SiGe5N8 (Pm), +5.4% shear strain between [001] and [010]; MACE-MPA-0 (machine-learned potential); E(ε) − E(0): 7.513 meV per atom; shearing stress (τ): 3.579 GPa
tetragonal CoIrZr<sub>2</sub> (P4/mmm); PBEsol; electronic DOS in a window of about ±0.2 eV centered on the Fermi energy: 0.907 states/eV per atom; average electron speed at the Fermi level: 4.164 10⁵ m/s; spin polarisation in the vicinity of the Fermi level: 0.23 %; highest spin magnetic moment among all atomic sites: 1.109 μB; orbital contribution to the magnetic moment of the most magnetic element: 0.064 μB
orthorhombic Zn<sub>4</sub>CdS<sub>2</sub>Se<sub>3</sub> (Imm2); PBEsol (remark: without LO-TO splitting); top zone-centre optical mode: 308 1/cm
tetragonal NiPt<sub>2</sub>Co (P4/mmm); WC (remark: doubtful); magnetocrystalline anisotropy energy (positive for an easy axis): 0.830 meV per atom; volumetric magnetocrystalline anisotropy K<sub>mc</sub> (positive for easy axis, negative for easy plane): 10.21 MJ/m³
AgCu2SbS4 (I-42m); PBEsol; mean atomic volume: 20 Å^3/atom
CaTiF6 (Fm-3m), +1% biaxial strain in the (001) plane; LDA; calculated lowest direct bandgap: 4.798 eV
AuRhSe2 (P63/mmc), +2.25% shear strain between [0001] and [11-20]; PBEsol (remark: doubtful: the gap is so narrow that the bands may be crossed or inverted); calculated band-gap energy: 0.0 eV
tetragonal Ga<sub>3</sub>MoZr<sub>4</sub> (I4/mcm), at 16 GPa; r2SCAN; lattice parameter along the a axis: 10.34 Å; c-axis length: 5.074 Å; ρ<sub>calc</sub>: 8.204 g/cm³; mean distance to the closest neighbouring atom: 2.669 Å; minimum first-shell coordination distance d<sub>min</sub> of Ga: 2.537 Å; maximum first-shell bond length around gallium: 2.931 Å
powellite (MoCaO<sub>4</sub>); PBEsol; incompressibility: 83 GPa; vs observed: bulk modulus 81.92 GPa (293 K, adiabatic, Hill average from single-crystal elastic constants)
hexagonal PdCo<sub>3</sub> (P-6m2), ferromagnetic configuration; LDA; electronic DOS in a window of about ±0.2 eV centered on the Fermi energy: 1.012 states/eV per atom; average electron speed at the Fermi level: 2.987 10⁵ m/s; spin polarisation in the vicinity of the Fermi level: -64.64 %; highest spin magnetic moment among all atomic sites: 1.710 μB
cubic PtMn<sub>3</sub> (Pm-3n); WC (remark: not the ground state); magnetization M: 0.4 μB per atom
KRuF6 (R-3); r2SCAN; mean atomic volume: 14 Å^3/atom
NaFeP (P4/nmm), at 1.5 GPa; OFR2; mean atomic volume: 15 Å^3/atom
rhombohedral AgNa<sub>4</sub>I<sub>5</sub> (R-3m); SevenNet-0 (machine-learned potential); mean atomic volume: 33 Å^3/atom
triclinic Hf<sub>12</sub>Te<sub>3</sub>S (P1), +1.2% (001) biaxial strain; CHGNet 0.3.0 (machine-learned potential); E(ε) − E(0): 2.427 meV per atom; average in-plane normal stress (+ tensile, − compressive): 1.526 GPa
ZrPtSi (Pnma), +3.6% uniaxial strain along [100]; r²SCAN+SOC; E(ε) − E(0): 14.14 meV per atom; applied uniaxial stress (σ > 0 for tension): 7.429 GPa
Ru3Pt2NiAl2 (P4/mmm); PET-OMat-S (machine-learned potential); elastic constant C<sub>44</sub>: 154.9 GPa; Poisson's ratio (Voigt–Reuss–Hill average): 0.286; polycrystalline longitudinal sound velocity: 5.467 km/s; transverse acoustic velocity v<sub>T</sub> in polycrystalline form: 2.994 km/s; θ<sub>D</sub>^el: 414.8 K
monoclinic C<sub>5</sub>FeO<sub>5</sub> (C2/c), at 1.5 GPa; revTPSS; calculated lowest direct bandgap: 3.670 eV
hexagonal MoVP<sub>2</sub> (P6<sub>3</sub>/mmc), in the MnMoP<sub>2</sub> lattice; PBEsol; incompressibility: 247 GPa
orthorhombic PdCs<sub>2</sub>S<sub>2</sub> (Immm); r2SCAN; mean atomic volume: 29 Å^3/atom
ZrNb5C4 (P3m1); HSE06 (remark: without LO-TO splitting); top zone-centre optical mode: 647 1/cm
C6H8O4 (P1), +3.6% biaxial strain in the (010) plane; rVV10; mean atomic volume: 9 Å^3/atom; vs observed: unstrained C6H8O4 (P1): volume 9.21 Å³/atom (293 K, diffraction)
rhombohedral IrFe<sub>3</sub>Si<sub>4</sub> (R3); r2SCAN; electronic DOS in a window of about ±0.2 eV centered on the Fermi energy: 0.507 states/eV per atom; spin polarisation in the vicinity of the Fermi level: -79.38 %; highest spin magnetic moment among all atomic sites: 1.243 μB
monoclinic Al<sub>4</sub>CuNi<sub>4</sub>Ir (Cm), +3% (100) biaxial strain; PBEsol; maximum first-shell bond length around copper: 2.854 Å